First-principles data

CsRbI2Cl12 (#166) by PBEsol => volume 31.0 Å³ per atom
HfTe3 (#11) by rVV10 => volume 30.2 Å³ per atom
HgZnSe2 (I-42d) by PBEsol => volume 25.3 Å³ per atom
HfRuSi (#62) by r2SCAN => volume 15.7 Å³ per atom
BaCaRh6Ge4 (P6/mmm) by HSEsol => volume 17.1 Å³ per atom
LuF3 (#221) by PET-MAD-S 1.6 (machine-learned potential) => volume 19.2 Å³ per atom
SrLa3Mg2 (#123) by PBEsol => volume 34.2 Å³ per atom
Pd2Bi2TeSe (#4) by PET-MAD-S 1.6 (machine-learned potential) => volume 24.3 Å³ per atom
ZrRuIrRh (#47) by r2SCAN => volume 15.3 Å³ per atom
Mo3CrC4 (#44) by PBEsol => volume 9.7 Å³ per atom
HfPdBi (P-62m) by PBEsol => volume 20.4 Å³ per atom
Pb5S2Se3 (Immm) by HSE06 => volume 28.3 Å³ per atom
ZrTa8Nb2 (#12) by PBEsol => volume 18.0 Å³ per atom
CdZnGe2As4 (#82) by PBEsol => volume 23.7 Å³ per atom
Au2GeBi2 (P-1) by PBEsol => volume 22.9 Å³ per atom
BaPd2AsBi (#69) by r2SCAN => volume 24.1 Å³ per atom
Ti2TaGe6 (#21) by PET-OMAD-S (machine-learned potential) => volume 15.6 Å³ per atom
Hf2N (#58) by PBEsol => volume 15.0 Å³ per atom
U4SbPN4 (#65) by PBEsol => volume 16.7 Å³ per atom
IrPS3Se (#12) by r2SCAN+D3(BJ) => volume 20.7 Å³ per atom
Ga2NAs (#160) by PET-OMAD-S (machine-learned potential) => volume 16.6 Å³ per atom
Hf2Ni (#140) by r2SCAN => volume 17.6 Å³ per atom [observed: volume = 17.95 Å³/atom (diffraction)]
ZrSnS4 (#11) by r2SCAN+D3(BJ) => volume 23.0 Å³ per atom
TaTi5 (#191) by PBEsol => volume 16.6 Å³ per atom